DFT results

crystal  symmetry  method  remark  atomic volume [Å³ per atom]  expt.
Al4AsP3  P-43m  DFT-PBEsol  -  21  -
NaLi2TlTe3  P4/mmm  DFT-PBE  -  33  -
SiGeN2O  Cc  SevenNet-0 (machine-learned potential)  -  13  -
RuRh2CoAl4  P4mm  DFT-PBEsol  -  13  -
indium monochloride  Cmcm  PET-MAD-S 1.6 (machine-learned potential)  -  29  InCl (P213): volume = 29.56 Å³/atom (diffraction)
Cs2Pd3Se4  Fmmm  DFT (LDA)  -  27  -
FeCoPdNi  Pm  DFT-PBEsol  -  12  -
Sc2TaNbO8  I-4  DFT-r2SCAN  -  11  -
Au3In2GaSb2  Pmm2  PET-OMAD-S (machine-learned potential)  -  24  -
WSi3C4  P3m1  PET-MAD-S 1.6 (machine-learned potential)  -  11  -
SnPbSi2CGe3  Pm  MACE-MPA-0 (machine-learned potential)  -  23  -
magnesium silicon nitride  R3m  PBE+D3(BJ)  -  11  -
Mo2WS6  Cm  PBE+D3(BJ)  -  17  -
HfZrSO3  Amm2  SevenNet-0 (machine-learned potential)  -  15  -
Gd2ThFe9  R3m  PET-OMat-S (machine-learned potential)  -  15  -
Ge5Si2C5  Pm  PET-OMat-S (machine-learned potential)  -  13  -
Au  Fm-3m  DFT-PBE  -  18  volume = 16.96 Å³/atom (diffraction)
CrTaO4  I-4m2  DFT-PBE  -  12  -
WMoP2As2  P1  DFT-PBEsol  -  16  -
LiZnPTeSe3  P1  DFT-PBEsol  -  26  -
CuSn4  Ccce  MACE-MPA-0 (machine-learned potential)  -  25  -
Y2Sc3InN6  Cm  DFT-PBE  -  13  -
In5AlN4P2  Cm  DFT-PBE  -  18  -
Zn4Te2SeS  P-42m  DFT-PBE  -  26  -
CoAsP  P21  PET-OMat-S (machine-learned potential)  -  14  -
NaAgGa2Br8  Amm2  DFT (LDA)  doubtful: the cell isn't fully relaxed  31  -
AlIn2GaAs4  P-42m  PBE+D3(BJ)  -  26  -
Ge2N2O  Cmc21  MACE-MPA-0 (machine-learned potential)  -  14  volume = 13.68 Å³/atom (diffraction)
InAl2As3  P3m1  DFT-PBEsol  -  25  -
LiMgAg2  P4/mmm  DFT-r2SCAN  -  17  -
pyrite-type SnO2  Pa-3  rigid-ion Morse (force field)  -  11  SnO2 (P42/mnm): volume = 11.97 Å³/atom (diffraction)
Li9Al4  P-1  DFT-PBE  -  17  Li9Al4 (C2/m): volume = 17.14 Å³/atom (diffraction)